{"formula": "ordered Mg0.5Cd0.5Se0.25Te0.75", "sg": "R3m", "case": "Hg on the Cd site (HgCd) (next to 4 Te), 1 out of 8", "xc": "r²SCAN+rVV10", "remark": "doubtful: it includes the strain energy of another functional's geometry", "energy of substitution [eV]": 0.76}
{"formula": "La2Sc4Ge3O2", "sg": "I4/mmm", "xc": "MACE-MPA-0 (machine-learned potential)", "stiffness matrix element C44 [GPa]": 38.91, "Poisson's ratio (Voigt–Reuss–Hill average)": 0.222, "polycrystalline longitudinal elastic wave velocity vl [km s⁻¹]": 5.006, "transverse sound velocity vt of the polycrystalline aggregate [km s⁻¹]": 2.992, "elastic-constant Debye temperature TD [K]": 358.1}
{"formula": "(11-20)-oriented IrCo4Ag3 surface", "sg": "P3m1", "case": "5.3-Å-thick slab", "xc": "r²SCAN+rVV10", "D(E) averaged from about 0.2 eV below to about 0.2 eV above EF [states/eV per atom]": 0.660, "spin polarization near the Fermi level [%]": -47.59, "max. atomic spin moment ms [μ_B]": 2.163}
{"formula": "Mg3Y2Co2", "sg": "Cmmm", "xc": "PBEsol", "theoretical band-gap energy [eV]": 0.00}
{"formula": "(001)-oriented Zr2RhAu6 surface", "sg": "C2/m", "case": "6.2-Å-thick slab", "xc": "vdW-DF2", "E_vac − EF [eV]": 4.74}
{"formula": "ScRu2RhGa4", "sg": "R-3m", "case": "Si on the Ga site (SiGa) (next to 6 Ga, 3 Rh, 4 Ru and 1 Sc), 1 out of 16", "xc": "HSE06", "remark": "doubtful: it includes the strain energy of another functional's geometry", "energy of substitution [eV]": -0.15}
{"formula": "Ga5AlAs3Sb3", "sg": "Cm", "case": "Se on the As site (SeAs) (site 3 of 3), 1 out of 9", "xc": "PBEsol+D3", "remark": "doubtful: it includes the strain energy of another functional's geometry", "energy of substitution [eV]": 0.28}
{"formula": "Ni2Mo3O8", "sg": "P6_3mc", "xc": "PBEsol", "remark": "doubtful", "theoretical max. energy gap near EF [eV]": 0.282, "experiment": "band gap = 1.7 eV (polar hexagonal A2Mo3O8 (kamiokite type), single crystal, optical transmittance)"}